When FeB-type HfSi (Pnma) is calculated with N12-SX, the calculated bandgap energy is 0.00 eV.
When AlKRb2F6 (P-3m1) is calculated with HSE, the calculated bandgap energy is 7.38 eV.
When MgCsRbBrCl3 (I4mm) ((001)-plane biaxial strain: +2%) is calculated with DD-r2SCANH, the calculated bandgap energy is 7.77 eV.
When rhombohedral LaFeO3 (R-3c) is calculated with HSE (remark: doubtful), the calculated bandgap energy is 1.94 eV.
We ran r2SCAN+rVV10 on AlGaNi2 (P4/mmm) and found that its calculated bandgap energy is 0.00 eV.
When AlIn2As3 (Imm2) (using the In2AlP3 cell parameters) is calculated with B3LYP, the calculated bandgap energy is 2.04 eV.
Measurements on unstrained GeTe (R3m) find an optical gap of 0.5 eV. We ran DFT-LDA on alpha-GeTe (R3m) ((10-10)-plane biaxial strain: -1.6%) (remark: doubtful: the gap is so narrow that the bands may be crossed or inverted) and found that its calculated bandgap energy is 0.11 eV.
When Al3Ga4As3Sb4 (R3m) (using the Ga4Al3P3Sb4 cell parameters) is calculated with HSE, the calculated bandgap energy is 0.40 eV.
We ran HSE on NbLiO2 (P63/mmc) ((10-10)-plane biaxial strain: +1%) and found that its calculated bandgap energy is 2.34 eV.
We ran HSE on HfSeH2 (Pmn21) (under uniaxial strain of +1% in the [100] direction) and found that its calculated bandgap energy is 0.60 eV.
We ran DFT-LDA on WTaTi2N2 (P4mm) and found that its calculated bandgap energy is 0.00 eV.
We ran MS-B86bl on Ag2TiSb (P4/mmm) and found that its calculated bandgap energy is 0.00 eV.
We ran r²SCAN on TaW2CN2 (Amm2) and found that its calculated bandgap energy is 0.00 eV.
When TeS2 (C2) (under an applied pressure of 1 GPa) is calculated with r2SCAN+rVV10, the calculated bandgap energy is 1.18 eV.
In experiments on SnSe2 (P-3m1), the band gap is 1.05 eV (approximate value). We ran optB88-vdW on SnSe2 (I4/mmm) and found that its calculated bandgap energy is 0.00 eV.
When SnGe3C2 (P3m1) (-0.8% biaxial strain in the (0001) plane) is calculated with r²SCAN, the calculated bandgap energy is 0.00 eV.
When WTe3Se8 (R-3m) (under an applied pressure of 3 GPa) is calculated with HSE, the calculated bandgap energy is 0.00 eV.
When PdPt3Si2 (C222) is calculated with HSE, the calculated bandgap energy is 0.00 eV.
When BeCN2 (I-4m2) (uniaxial ε_[001] = +2%, ε_⊥ = 0) is calculated with HSE, the calculated bandgap energy is 4.97 eV.
We ran TASK on IrRbS2 (R-3m) and found that its calculated bandgap energy is 1.86 eV.
When Zn3Mg2Se4Te (R3m) (under uniaxial strain of -2.4% in the [1-100] direction) is calculated with DFT-LDA, the calculated bandgap energy is 0.26 eV.
When BiSbSiO5 (Cm) is calculated with r²SCAN, the calculated bandgap energy is 3.11 eV.
We ran GGA-PBEsol on AuCuAl (Ama2) and found that its calculated bandgap energy is 0.00 eV.
We ran HSE on RuB (I41md) and found that its calculated bandgap energy is 0.00 eV.
When RhKF6 (R-3) is calculated with HSE, the calculated bandgap energy is 1.95 eV.
We ran DFT-LDA on CuTaGe2 (P4/mmm) and found that its calculated bandgap energy is 0.00 eV.
Experimentally, Cu2CdSiS4 (Pmn21) at ambient pressure has a band gap of 2.52 eV (powder, UV/Vis/NIR diffuse reflectance). When Cu2CdSiS4 (Pmn21) (at 5 GPa) is calculated with r2SCAN+D3(BJ)-ATM, the calculated bandgap energy is 1.68 eV.
When PbSiO3 (Pm-3m) ((001)-plane biaxial strain: -4.5%) is calculated with mBJ, the calculated bandgap energy is 2.18 eV.
We ran r²SCAN on Au3Pt2 (R-3m) ((0001)-plane biaxial strain: -2%) and found that its calculated bandgap energy is 0.00 eV.
Experimentally, unstrained CdS (wurtzite, P63mc) has a band gap of 2.42 eV (at Γ). We ran HSE on wurtzite CdS (uniaxial ε_[0001] = +3%, ε_⊥ = 0) and found that its calculated bandgap energy is 1.85 eV.
When Ga6Ca (P4/mmm) (using the SrGa6 cell parameters) is calculated with GGA-PBEsol, the calculated bandgap energy is 0.00 eV.
We ran HSE12 on AuAg3La2Si4 (C222) and found that its calculated bandgap energy is 0.00 eV.